Calculated properties

Compound  Space group  Case  lab value  Theory  Remark  V/N [A^3/atom]
As₃In₄P  R3m  external pressure of 4 GPa  -  GFN1-xTB (tight binding)  -  26
CoPdSi2  P21  -1.6% biaxial strain in the (001) plane  -  PBE  -  12
Ge₂Si  C2/m  -0.5% isotropic strain within the (001) plane  -  SCAN  -  22
Hf₂N₅Ti₂Zr  Imm2  -  -  vdW-DF-cx  -  11
Cr₂Li₆O₇  P2₁/c  -  -  PBE+U  -  9
InAl2N3  Cm  -1.2% biaxial strain in the (010) plane  -  MACE-MPA-0 (machine-learned potential)  -  12
zinc silicon nitride  P3m1  +1.2% isotropic strain within the (0001) plane  -  LDA  -  10
CsCl-type HgLi  -  -  volume 17.76 Å³/atom (diffraction)  r2SCAN  -  18
AlN₈ScY₆  C2/m  -  -  r2SCAN  -  13
Janus SSeSn  P3m1  external pressure of 0.5 GPa  -  PET-OMAD-S+D3(BJ) (machine-learned potential)  -  22
KNaFeF4  I4mm  at 3 GPa  -  PET-OMat-S (machine-learned potential)  -  15
B₂N₃Sb  C2/m  -  -  PET-OMat-S (machine-learned potential)  doubtful: it relaxed to a cell whose proportions differ from the given one's by over 8%  15
AsIn₂P  P3m1  -  -  SevenNet-l3i5 (machine-learned potential)  -  28
GeSi₂Sn  R3m  under uniaxial strain of +2.4% in the [11̄00] direction  -  PET-MAD-S 1.6 (machine-learned potential)  -  25
NaCl-type yttrium bismuthide  -  -  -  PBE+SOC  -  32
WMoSe4  P-6m2  -  -  GFN1-xTB (tight binding)  -  19
NaS₂V  C2/m  +1.5% isotropic strain within the (001) plane  unstrained NaS2V (R3m): volume 16.98 Å³/atom (diffraction)  PBEsol  -  17
Ag2Bi2SO3  Imm2  -  -  PBE+D3(BJ)  -  18
In₃STe₂  I4/mmm  external pressure of 3 GPa  -  SevenNet-l3i5 (machine-learned potential)  -  27
CsRbSCl6  I-4m2  -  -  PBEsol  -  28
CuPt  P4/mmm  -  -  MEAM (force field)  -  14
Co₃Mn₃Sn₂  P4̄m2  -  -  PET-OMat-S (machine-learned potential)  -  14
HgSeTeZn  R3m  -3% isotropic strain within the (101̄0) plane  -  Stillinger-Weber (force field)  -  27
O₉Pb₃SnTi₂  P4/mmm  external pressure of 12 GPa  -  r2SCAN  -  12